We ran r²SCAN on hexagonal TaB₂ ((112̄0) in-plane biaxial strain of -3%, no out-of-plane cell relaxation) and found that its density of electronic states g(E) within roughly 0.2 eV on either side of the Fermi level is 0.288 states/eV per atom, its mean magnitude of the group velocity on the Fermi surface is 9.684 10⁵ m/s, its direction-averaged ωp is 9.694 eV, its directionally averaged resistivity–mean free path product is 5.630 10⁻¹⁶ Ω m², its E(ε) − E(0) is 42.22 meV atom⁻¹ and its average in-plane stress (tensile positive) is -26.62 GPa. When RuW₂MoC₄ (Pmm2, #25) (at the lattice parameters of TaW₂MoC₄) is calculated with r²SCAN, the density of electronic states g(E) within roughly 0.2 eV on either side of the Fermi level is 0.383 states/eV per atom. When Nb (pressure: 10 GPa) is calculated with RPBE, the density of electronic states g(E) within roughly 0.2 eV on either side of the Fermi level is 1.387 states/eV per atom and the mean magnitude of the group velocity on the Fermi surface is 6.056 10⁵ m/s. We ran r²SCAN on NbTiN2 (P-6m2) and found that its density of electronic states g(E) within roughly 0.2 eV on either side of the Fermi level is 0.459 states/eV per atom, its mean magnitude of the group velocity on the Fermi surface is 3.634 10⁵ m/s, its direction-averaged ωp is 4.219 eV, its bare in-plane plasma frequency ωp,ab is 3.416 eV, its Drude plasma energy ħω_p along the c axis is 5.482 eV and its directionally averaged resistivity–mean free path product is 11.34 10⁻¹⁶ Ω m². Experiment gives Ti0.5Nb0.5N (alloy, Fm-3m) a plasma energy of 8.67 eV (film, ellipsometry) and a plasma energy of 8.57 eV (film, ellipsometry). When NaNSe₃ (R3̄c, #167) is calculated with revPBE (remark: doubtful: it relaxed to a cell whose proportions differ from the given one's by over 8%), the density of electronic states g(E) within roughly 0.2 eV on either side of the Fermi level is 0.698 states/eV per atom. When CaNiCl₃ (Pm3̄m, #221) is calculated with r²SCAN, the density of electronic states g(E) within roughly 0.2 eV on either side of the Fermi level is 0.301 states/eV per atom. When purple plague (AuAl2) (Fm-3m) (+2% biaxial strain in the (001) plane) is calculated with LDA, the density of electronic states g(E) within roughly 0.2 eV on either side of the Fermi level is 0.301 states/eV per atom, the mean magnitude of the group velocity on the Fermi surface is 10.62 10⁵ m/s, the E(ε) − E(0) is 5.867 meV atom⁻¹ and the average in-plane stress (tensile positive) is 2.765 GPa. When NaTl-type LiZn (Fd3̄m, #227) is calculated with r²SCAN, the density of electronic states g(E) within roughly 0.2 eV on either side of the Fermi level is 0.291 states/eV per atom, the mean magnitude of the group velocity on the Fermi surface is 10.66 10⁵ m/s, the G_VRH is 30.29 GPa, the E_VRH is 74.87 GPa, the elastic tensor component C11 is 65.49 GPa and the elastic tensor component C12 is 38.12 GPa.